Calculated properties

Crystal & Space group & System & Method & Remark & Result & observed \\
\hline
Y2O3 & No. 167 & - & PBE & - & lattice parameter along the a axis 5.805 Å; lattice parameter c 15.19 Å; density ρ 5.075 g/cm³; mean NN distance 2.245 Å; average nearest-neighbor distance around Y (CN = 6) 2.305 Å & Y2O3 (Ia-3): density = 5.031 g/cm³ (theoretical density of full-dense solid) \\
4H-SiC & - & Ga dopant on a Si site (Ga_Si) (site 1 of 2), substituted fraction x = 1/16 & r2SCAN & - & lattice parameter along the a axis 3.084 Å; lattice parameter c 10.15 Å; atomic volume change ΔΩ/Ω0 1.229 % & - \\
Sb2Se2Te & No. 160 & isolated sheet, thickness of 2 layers & PBE+D3(BJ) & - & cleavage energy 0.48 J/m² & - \\
Ga2Al2NAsP2 & No. 6 & - & GFN1-xTB (tight binding) & - & mixing energy relative to Ga2Al2NP3 and Ga2Al2NAs3 in the Pm structure -9.092 meV atom⁻¹ & - \\
HfTiS2Se2 & No. 6 & N dopant on a S site (N_S) (next to 2 Hf and 1 Ti), substituted fraction x = 1/8 & rev-vdW-DF2 & doubtful: it includes the strain energy of another functional's geometry & substitution energy 0.89 eV & - \\
MgCdO2 & No. 123 & - & PBE & - & average volume per atom 12.1 A^3/atom & - \\
HfZrSe3Te & No. 6 & In dopant on a Zr site (In_Zr), substituted fraction x = 1/4 & optB88-vdW & doubtful: it includes the strain energy of another functional's geometry & substitution energy 3.35 eV & - \\
HfC (0001) & No. 194 & t_film = 11.6 Å & PBEsol & - & E_vac − E_VBM 4.11 eV & - \\
hexagonal WSi2 & No. 180 & - & r2SCAN & - & average volume per atom 13.4 A^3/atom & WSi2 (I4/mmm): volume = 13.48 Å³/atom (diffraction) \\
CdZnS2 & No. 156 & - & PET-MAD-S 1.6 (machine-learned potential) & - & average volume per atom 22.4 A^3/atom & - \\
MgLu & - & (11-20)-cut slab, ~10 Å thick, outermost Lu replaced by Y & LDA & - & DOS within ~0.2 eV of EF 1.498 states/eV per atom & - \\
GaP & - & - & PBEsol & - & polycrystalline shear modulus in the Voigt-Reuss-Hill approximation 53.53 GPa; Hill Young's modulus EH 132.7 GPa; elastic stiffness constant C11 135.1 GPa; elastic stiffness constant C12 59.64 GPa; elastic stiffness constant C44 67.69 GPa; isotropic Poisson ratio (VRH) 0.239 & shear modulus = 55.3 GPa (isotropic average of measured elastic constants), Young's modulus = 140 GPa, C11 = 143.9 GPa (zinc blende), C12 = 62.03 GPa (zinc blende, 300 K), C44 = 71.2 GPa, Poisson's ratio = 0.31 (single crystal) \\
RhCo4 & No. 87 & - & RPBE & - & magnetic moment 1.52 μB per atom & - \\
InAlO3 (001) & No. 12 & t_film = 11.7 Å & MACE-MPA-0 (machine-learned potential) & - & surface energy σ 1.37 J/m² & - \\
Ga4TeSeS2 & No. 156 & Br dopant on a Te site (Br_Te), substituted fraction x = 1/4 & PET-OMat-S+D3(BJ) (machine-learned potential) & - & substitution energy -0.70 eV & - \\
Ge2Si3 & C2/m & (100) surface, 9.8 Å film, hydrogen-capped & PBEsol & - & excess energy per unit surface area vs. the bulk and free H2 molecules 0.182 J/m² & - \\
ZrSnSe4 & - & isolated sheet & RPBE & - & computed bandgap energy 0.00 eV & - \\
TiZrNTe2 & No. 160 & - & PBE+D3(BJ) & - & average volume per atom 19.3 A^3/atom & - \\
As & No. 64 & isolated sheet, 1 monolayer & PBE+D3(BJ) & - & E_vac − E_VBM 4.08 eV & - \\
monoclinic Ni3Se4 (001) & - & t_film = 15.8 Å & r2SCAN & - & vacuum work function 5.39 eV & - \\
hexagonal YSi2 & - & - & PBEsol & - & DOS within ~0.4 eV of EF 0.536 states/eV per atom & - \\
Al4N3F3 & C2 & - & PBEsol & doubtful: it includes the strain energy of another functional's geometry & ΔEf -2.01 eV atom⁻¹ & - \\
SrRuO3 & No. 140 & - & SCAN & - & DOS within ~0.4 eV of EF 0.284 states/eV per atom; spin polarization near the Fermi level -85.02 %; largest atomic spin magnetic moment 1.414 μB & SrRuO3 (Pnma): ordered moment = 1.4 μB (for Ru, neutron powder diffraction) \\
InGaSeTe & No. 160 & Bi dopant on a Se site (Bi_Se), +1% biaxial strain in the (0001) plane (indexed on the ordered cell), 1 in 7 & r2SCAN+D3(BJ) & - & computed E_LUMO − E_HOMO 0.000 eV & - \\